Computed values

formula	space group	case	experimental value	method	result
HfNbTi2O8	Cmmm	-	-	DFT-PBEsol	average volume per atom 11 Å³/atom
VKS2	R3m, no. 160	-	-	DFT-r2SCAN	magnetic moment per atom 0.5 μB/atom
CSi7	Cm	-0.75% biaxial strain in the (001) plane	-	DFT-PBEsol	lattice constant a 12.04 Å; b 3.600 Å; c 6.370 Å; mass density 2.545 g/cm^3; avg. NN distance rNN 2.122 Å; shortest center-to-vertex distance in the C coordination polyhedron 1.904 Å
thortveitite-type cadmium pyroarsenate	C2/m, no. 12	-	volume 13.55 Å³/atom (293 K, diffraction)	PET-MAD-S 1.6 (machine-learned potential)	average volume per atom 14 Å³/atom